Simulation summary

compound, symmetry, case, theory, result, expt.
Ag3Sn4, P-3m1, -, PET-OMat-S (machine-learned potential), elastic constant C11 51.00 GPa; elastic constant C12 59.38 GPa; elastic constant C13 47.19 GPa; elastic constant C33 67.15 GPa; elastic constant C44 16.67 GPa, -
Al3Co2, "P-3m1, #164", -, HSEsol, density of states within about 0.2 eV of the Fermi level 0.512 states/eV per atom, -
MoKBr6, "R-3m, #166", -, HSEsol, computed band gap 0.9 eV, -
Ga4CdAs4Se, "R3m, #160", +1% [11-20] uniaxial strain, DFT-r2SCAN, volume 24 Å³ per atom, -
B2 IrAl, Pm-3m, at 16 GPa, DFT-PBEsol, volume 13 Å³ per atom, -
Lu2SSe2, "Immm, #71", +2% [001] uniaxial strain, mTASK, computed smallest direct gap 2.823 eV, -
MnCo7, Fm-3m, at 3 GPa, MEAM (force field), volume 11 Å³ per atom, -
ZrV2C2, Immm, -, MACE-MPA-0 (machine-learned potential), volume 12 Å³ per atom, -
cobalt(III) chloride, "R-3, #148", -, QSGW, computed smallest direct gap 4.889 eV; median energy of the optical transitions 8.894 eV, -
SiC, P-4m2, +1% biaxial strain in the (001) plane, DFT-r2SCAN, volume 11 Å³ per atom, "unstrained SiC (24-layer polytype, R3m): volume = 10.37 Å³/atom (diffraction)"
rutile ruthenium dioxide, -, +4.5% [100]/[001] shear strain, GFN1-xTB (tight binding), energy relative to the unstrained cell 4.897 meV/atom; shear stress 3.272 GPa, -
Rh7Ge, "Pmm2, #25", -, DFT-r2SCAN, volume 14 Å³ per atom, -